Simulation summary

LiInCl4 (R-3m), at 2 GPa by PET-OMAD-S (machine-learned potential) → volume 21 Å³ per atom
Fe2CoNiB4 (Pm, #6) by PET-OMat-S (machine-learned potential) → volume 8 Å³ per atom
zinc metasilicate ilmenite by GGA-PBE → volume 9 Å³ per atom [lab value: ZnSiO3 (C2/c): volume = 11.05 Å³/atom (diffraction)]
HfTi3O8 (Pmmm, #47) by GGA-PBEsol → volume 10 Å³ per atom
SnSi4C3Ge2 (P3m1, #156) by r²SCAN → volume 15 Å³ per atom
ScPb2TaO6 (Amm2, #38), ε_[001] = +0.5%, uniaxial by WC → volume 14 Å³ per atom
Ti5V3Si8 (Cmmm, #65), ε_[001] = +2%, uniaxial by GGA-PBEsol → volume 14 Å³ per atom
Zr2CrN (P63/mmc, #194) by GGA-PBEsol → volume 15 Å³ per atom
Al4P2BiSb (Pmm2, #25) by GGA-PBEsol → volume 25 Å³ per atom
silver sulphide (Cmcm, #63), biaxially strained by -2.4% in the (100) plane by GGA-PBE → volume 20 Å³ per atom [lab value: unstrained Ag2S (P21/c): volume = 17.97 Å³/atom (diffraction)]
BaCaZr2O6 (Imm2), -1.5% uniaxial strain along [100] by GGA-PBE → volume 14 Å³ per atom
CoPt2NiSi4 (Pm, #6), under 3 GPa by MACE-MPA-0 (machine-learned potential) → volume 13 Å³ per atom
Fe3Pt2Co3 (P-4m2), +1% biaxial strain in the (001) plane by EAM (force field) → volume 12 Å³ per atom
CoFe (Pm-3m, #221), ε_[111] = -2%, uniaxial by LDA → volume 10 Å³ per atom [lab value: unstrained CoFe (Pm-3m): volume = 11.66 Å³/atom (diffraction)]
PZO (I4/m, #87) by GGA-PBE → volume 18 Å³ per atom [lab value: PbZrO3 (Pbam): volume = 14.27 Å³/atom (100 K, diffraction)]
hexagonal close-packed yttrium by PET-OMat-S (machine-learned potential) → volume 33 Å³ per atom [lab value: volume = 33.01 Å³/atom (diffraction)]
RuNiSi2 (P21, #4), ε_[001] = -2%, uniaxial by MACE-MPA-0 (machine-learned potential) → volume 12 Å³ per atom
MgZnSnSiO6 (R3) by rigid-ion Morse (force field) → volume 10 Å³ per atom
InAlO3 (R3c) by LDA → volume 10 Å³ per atom
dhcp palladium (P63/mmc, #194), biaxially strained by +1% in the (0001) plane by GGA-PBE → volume 15 Å³ per atom [lab value: unstrained Pd (Fm-3m): volume = 14.75 Å³/atom (diffraction)]
indium antimonide-I, ε_[001] = +0.5%, uniaxial by CHGNet 0.3.0 (machine-learned potential) → volume 37 Å³ per atom [lab value: unstrained InSb (F-43m): volume = 33.98 Å³/atom (diffraction)]
Y2O3 (R-3c), -1.5% biaxial strain in the (0001) plane by GGA-PBEsol → volume 14 Å³ per atom [lab value: unstrained Y2O3 (Ia-3): volume = 14.81 Å³/atom (diffraction)]
face-centered cubic gold by PBE+D3(BJ) → volume 17 Å³ per atom [lab value: volume = 16.88 Å³/atom (293 K, diffraction)]
CrMnSe2 (P-3m1, #164) by GGA-PBE (remark: not the ground state) → volume 18 Å³ per atom